Simulation summary

MACE-MPA-0 (machine-learned potential) gives InGaPSb (Pmm2, #25) an energy of formation of -0.18 eV per atom.
PBEsol predicts that MgCu2-type HfMo2 has a density of 11.69 g/cm³, a mean distance to the nearest neighbour of 2.802 Å, a lattice constant a of 7.495 Å and a mean distance from the Mo site to its 6 nearest neighbours of 2.650 Å. When it is measured, a = 7.545 Å (diffraction). When HfMo2 (phase not stated) is measured, the density is 11.5 g/cm³ (approximate).